Simulation summary

Compound & Symmetry & Case & experimental value & Method & Result \\
\hline
Sr5Nb4O15 & P-3c1 & gap: HSE06 & - & r²SCAN with the gap of HSE06, with independent particles & largest principal value of the long-wavelength refractive index n$_∞$ 2.12; E$_0$ (Wemple-DiDomenico model) 8.4 eV \\
orthorhombic Mn$_2$Fe$_3$Ga$_3$ & No. 47 & - & - & DFT (r2SCAN) & calculated density 7.80 g/cm3; E$_{compound}$ − E$_{competing}$ phases 47 meV atom⁻¹; atomisation energy per atom 3.76 eV per atom; density of states at the Fermi level 0.51 per eV per atom \\
monoclinic Bi$_3$Sb$_2$Te$_2$ & No. 12 & - & - & r²SCAN+rVV10 & charge-current spin polarization P$_j$ (majority spin positive) 0.00 %; rms electron velocity at the Fermi level 5.75 10⁵ m/s; smallest unscreened plasma frequency for any polarisation direction 2.40 eV; electron mean free path–resistivity product λρ_0 25.7 10⁻¹⁶ Ω m²; best-axis resistivity scaling figure of merit ρ$_0$ × λ 15.2 10⁻¹⁶ Ω m²; product of bulk resistivity and mean free path along the least favourable axis 47.4 10⁻¹⁶ Ω m² \\
ZnPt₃B & R3̄m & - & - & DFT (r2SCAN) & unscreened plasma frequency ω$_p$ from the r²SCAN functional 3.59 eV; ρ(300 K) for 8 nm × 8 nm wire from r2SCAN 38.6 uOhm cm; phonon contribution to the resistivity at 77 K (Ziman formula, r2SCAN meta-GGA) 7.70 uOhm cm; Drude relaxation time at room temperature 10.8 fs; r2SCAN phonon-limited TCR at room temperature 0.352 % per K; ratio of the largest to the smallest principal resistivity calculated with r2SCAN 2.65 \\
orthorhombic V$_5$Cr(131) surface & No. 65 & - & - & r²SCAN+rVV10 & work function Φ 4.83 eV \\
hexagonal V$_5$Ge$_3$ & No. 193 & - & - & r²SCAN+rVV10 & calculated density 6.93 g/cm3; E$_{compound}$ − E$_{competing}$ phases 43 meV atom⁻¹; atomisation energy per atom 5.01 eV per atom; density of states at the Fermi level 0.67 per eV per atom \\
Sc2RhAl & Fm-3m & (111) surface & - & DFT (r2SCAN) & surface formation energy 1.30 J/m2 \\
monoclinic ScV$_2$O$_6$ & No. 14 & - & - & r²SCAN+U & cell volume per atom 10.1 Å^3/atom \\
tetragonal indium(II) oxide (InO) & No. 139 & - & - & hybrid DFT (HSE06) & magnetization M 0.00 Bohr magnetons per atom \\
orthorhombic BaHf$_4$N$_6$(001) surface & No. 63 & - & - & r²SCAN+rVV10 & surface formation energy 1.70 J/m2 \\
orthorhombic oxalonitrile (C$_2$N$_2$) & No. 61 & (001)-oriented surface & - & DFT (r2SCAN) & surface formation energy 0.04 J/m2 \\
cubic ordered MgSe$_{0.75}$S$_{0.25}$(210) surface & No. 215 & - & - & r²SCAN+rVV10 & surface formation energy 0.98 J/m2 \\
Sc2BiTe & Pbcm & - & - & DFT (r2SCAN) & shear modulus G 39 GPa; Young's modulus E 98 GPa \\
RbV4O10 & C2/m & - & - & DFT (r2SCAN) & bulk modulus 67 GPa \\
AgHgCdAlS4 & I-4 & - & - & an optimally tuned hybrid with spin-orbit coupling & theoretical electronic band gap 2.48 eV \\
CaCuAl4 & Cmcm & - & - & DFT (r2SCAN) & calculated density 3.28 g/cm3; E$_{compound}$ − E$_{competing}$ phases 24 meV atom⁻¹; atomisation energy per atom 3.67 eV per atom; density of states at the Fermi level 0.24 per eV per atom \\
B-Nb2O5 & C2/c & gap: own, wavelength: 589, thickness: 500 & - & r²SCAN with independent particles and r²SCANh's gap & spread of the absorption onset energy E$_{onset}$ between polarisations 0.24 eV; abs. coeff. (589 nm) 0.00 per μm; photovoltaic efficiency limit for an absorber thickness of 500 nm 0.0 %; ε$_∞$ (IPA) 5.37; Abbe value 20.5 \\
rhombohedral GaAlO$_3$ & No. 148 & - & GaAlO3 (alloy, R-3c): band gap = 6.45 eV (film, XPS energy-loss onset) & DD-r²SCANH with spin-orbit coupling & theoretical electronic band gap 7.65 eV \\
hexagonal Ti$_6$Sn$_2$As & No. 189 & - & - & DFT (r2SCAN) & magnetization M 0.00 Bohr magnetons per atom \\
monoclinic silver metatitanate (Ag$_2$TiO$_3$) & No. 15 & - & - & Meep, on r²SCAN with the gap of HSE06 & metalens zone efficiency at 365 nm 37.9 % \\
orthorhombic Zr$_3$Fe$_2$Si$_3$ & No. 63 & - & - & DFT (r2SCAN) & flat-surface solar absorptance 47 %; light transmittance τ$_v$ of a layer of thickness 200 nm under daylight illumination 0.00 %; localised surface plasmon Q factor (−ε$_1$/ε$_2$) for 555 nm light 0.00; reflectance (555 nm) 48 % \\
monoclinic BaHf(PO$_4$)$_2$ & No. 12 & - & - & DFT (r2SCAN) & calculated density 4.70 g/cm3; E$_{compound}$ − E$_{competing}$ phases -16 meV atom⁻¹; atomisation energy per atom 6.26 eV per atom \\
pyrite iridium(IV) oxide & - & - & IrO2 (tetragonal, P42/mnm): density = 11.7 g/cm³ (298 K), cohesive energy = 4.6736 eV per atom (0 K) & DFT (r2SCAN) & calculated density 12.78 g/cm3; atomisation energy per atom 5.14 eV per atom; density of states at the Fermi level 0.48 per eV per atom \\
orthorhombic Ti$_3$Sn$_7$O$_{20}$ & No. 38 & - & - & DFT (r2SCAN) & shear modulus G 95 GPa; Young's modulus E 246 GPa \\
Ta6O & C2/m & - & - & DFT (r2SCAN) & bandwidth of hyperbolic dispersion 0.00 eV; C* value in CIELAB colour space 5; lightness L* 78.7; a* (redness/greenness) 0.00; yellowness (b*) 5; lowest plasma energy ħω_p over all polarisations 3.13 eV \\
rhombohedral Ge$_2$Se$_3$ & No. 166 & - & - & vdW-DF-cx & calculated density 5.84 g/cm3; E$_{compound}$ − E$_{competing}$ phases 2 meV atom⁻¹; density of states at the Fermi level 0.45 per eV per atom \\
Mg30CdCoO32 & P4/mmm & - & - & Boltzmann equation in r²SCAN+U & r2SCAN+U BTE mode-averaged phonon linewidth normalized by frequency at room temperature 0.90 % \\
rhombohedral Sr$_3$Sc$_4$O$_9$ & No. 146 & - & - & r²SCANh & electronic dielectric constant 3.82; min ω$_{opt}$(Γ) 42 cm-1; ω$_{max}$(Γ) with LO–TO splitting 744 cm-1 \\
Ga5As3S3 & Cm & - & - & r²SCAN+rVV10 & cell volume per atom 22.2 Å^3/atom \\
ilmenite-type sodium manganese trichloride & - & temperature: 300 & - & hybrid DFT (HSE06) & four-phonon scattering fraction for heat-carrying phonons at room temperature (BTE, HSE06) 13.0 %; phonon mean free path at which the normalized cumulative κ$_L$ reaches 0.5 (BTE with HSE06, T = 300 K) 8.9 nm \\
filled skutterudite LaFe4As12 & Im-3 & - & - & DFT (r2SCAN) & electron mean free path–resistivity product λρ_0 67.9 10⁻¹⁶ Ω m²; best-axis resistivity scaling figure of merit ρ$_0$ × λ 67.9 10⁻¹⁶ Ω m²; product of bulk resistivity and mean free path along the least favourable axis 67.9 10⁻¹⁶ Ω m²; charge-current spin polarization P$_j$ (majority spin positive) -53 % \\
monoclinic Cu$_2$CoSiO$_5$ & No. 12 & - & - & r²SCAN+U & calculated density 4.74 g/cm3; E$_{compound}$ − E$_{competing}$ phases 23 meV atom⁻¹ \\